First-principles data

When AlSiO$_{3}$ (P$\bar{3}$1m, no. 162) (+2% uniaxial strain along [1-100], other dimensions held) is calculated with SCAN, the calculated band gap is 5.79 eV. We ran DFT (r2SCAN) on La$_{2}$ScAg (I4/mmm, no. 139) and found that its energy of formation is -0.09 eV/atom. We ran DFT (PBEsol) on Y$_{5}$Ti$_{3}$N$_{8}$ (R$\bar{3}$m, no. 166) and found that its bulk modulus is 208 GPa. When rutile-type NiF$_{2}$ is calculated with WC (remark: without LO-TO splitting), the top optical phonon is 496 cm-1. We ran DFT-LDA on 2H-GaP and found that its volume is 20.1 Å³/atom. Experimentally, GaP (F-43m) has a volume of 20.24 Å³/atom (diffraction). When Sc6BC (P2/m) (+0.8% biaxial strain in the (001) plane) is calculated with DFT (r2SCAN), the lattice constant a is 6.122 Å, the lattice constant b is 3.279 Å, the lattice constant c is 8.447 Å, the density is 2.904 g/cm³, the mean distance to the nearest neighbour is 2.546 Å and the shortest distance from B to its first shell of neighbours is 2.404 Å. When Sc2TaCo (Imm2) (+2% biaxial strain in the (010) plane, other dimensions held) is calculated with HSEsol, the calculated band gap is 0.00 eV. We ran DFT (r2SCAN) on Y4SnN5 (I4/m) and found that its volume is 14.6 Å³/atom. We ran GLLB-SC on wurtz-stannite AgCd$_{2}$GaS$_{4}$ and found that its hole mass (harmonic mean over directions) is 0.563 m_e. When CaTaNO2 (Imma) is calculated with MGGAC, the calculated band gap is 1.11 eV. In experiments on CaTaNO2 (orthorhombic perovskite, Pnma), the band gap is 2.47 eV (powder, UV-vis diffuse reflectance). We ran PET-OMat-S (machine-learned potential) on Pd$_{4}$AuCuSn$_{2}$ (Pmmm, no. 47) (-4.5% biaxial strain in the (001) plane) and found that its lowest optical phonon at the zone centre (negative if imaginary) is 46.69 cm⁻¹. We ran MACE-MPA-0 (machine-learned potential) on Ga$_{2}$Al$_{4}$AsSb$_{5}$ (Pmm2, no. 25) and found that its volume is 28.7 Å³/atom.